Within PET-OMat-S (machine-learned potential), MoP (space group P-6m2) (+2% biaxial strain in the (11-20) plane) is found to have a volume of 15 Å³ per atom. In experiments on unstrained MoP (P-6m2), the volume is 14.35 Å³/atom (diffraction).
Ca₃PIBr₂ (space group P4/mmm) was studied in SevenNet-0 (machine-learned potential) (remark: without LO-TO splitting), where its top optical phonon equals 216 cm⁻¹.